VS₂ (vanadium disulfide), 2D sheet, in the SnS₂ lattice
functional: optB88-vdW
calculated band-gap energy: 0.00 eV

GaP (gallium(III) phosphide) in P6₃mc, in the GaAs lattice
functional: DFT-PBEsol
calculated band-gap energy: 0.80 eV
experiment: GaP (P63mc): band gap 2.19 eV (nanostructure, film, 10 K, photoluminescence excitation)

Sr2SnTiO6 in P4/mmm, started as P4/mmm
functional: B3LYP
calculated band-gap energy: 3.63 eV

trigonal LaSc₃B₄O₁₂
functional: DFT-PBEsol
calculated band-gap energy: 4.38 eV

NbWVSi₆ in I4mm
functional: DFT-PBE
calculated band-gap energy: 0.00 eV

RuFe₃Si₄ in R3, (0001)-plane biaxial strain: +0.5%
functional: GW (G₀W₀@PBE)
remark: doubtful: the k-points may have missed a band edge, or a crossing of bands
calculated band-gap energy: 0.18 eV

In₂PBi in R3m, -2.4% [11-20] uniaxial strain
functional: DFT-PBEsol
calculated band-gap energy: 0.00 eV

GaSbTe₃, 2D sheet
functional: HSE06@PBE
calculated band-gap energy: 0.45 eV

KNbO₃ (potassium niobium oxide) in Pm-3m
functional: vdW-DF-C09
calculated band-gap energy: 1.41 eV

TiW₂NbO₈ in P2/m
functional: DFT-r2SCAN
calculated band-gap energy: 0.00 eV

LiBiSeTe in Pmn21, +1% uniaxial strain along [001]
functional: GLLB-SC
calculated band-gap energy: 1.66 eV

CdI₂ (cadmium(II) iodide), 2D sheet
functional: DFT-HSE06
calculated band-gap energy: 3.53 eV

SnO in Cmc21
functional: SCAN
calculated band-gap energy: 1.45 eV
experiment: SnO (P4/nmm): band gap 0.7 eV (indirect, approximate)

Au (gold), at 8 gigapascals
functional: PBE+D3(BJ)
calculated band-gap energy: 0.00 eV
experiment: Au (Fm-3m) at ambient pressure: band gap 0 eV (a metal, no gap)

W2MoSi6 in Immm
functional: DFT-PBEsol
calculated band-gap energy: 0.00 eV

ordered GaSe₀.₂₅S₀.₇₅ in Pm
functional: GW (G₀W₀@PBE)
calculated band-gap energy: 2.72 eV

HfGeO4 in P-4m2
functional: DFT-HSE06
calculated band-gap energy: 2.62 eV

MoSeTe in P6₃mc, +1% biaxial (0001) strain at constant perpendicular cell length
functional: PBE+D3(BJ)
calculated band-gap energy: 0.55 eV

Mn3AlSi in Pm-3m, at 10 GPa
functional: DFT-r2SCAN
calculated band-gap energy: 0.00 eV

LaPb₂TaO₆ in C2/m, (001)-plane biaxial strain: +1.5%
functional: DFT-PBE
calculated band-gap energy: 1.82 eV

NbMoS₃ in P2₁/m, under +1.5% shear between [001] and [010]
functional: DFT-r2SCAN
calculated band-gap energy: 0.00 eV

ordered GeS₀.₅Se₀.₅, 2D sheet, isotropic in-plane strain of +2%
functional: HSEsol
calculated band-gap energy: 1.65 eV

ScInAlN3 in P3m1
functional: GW (G₀W₀@LDA)
calculated band-gap energy: 2.88 eV

ferroelectric LiNbO3 in R3c
functional: DFT-PBEsol
calculated band-gap energy: 3.47 eV
experiment: optical gap 3.78 eV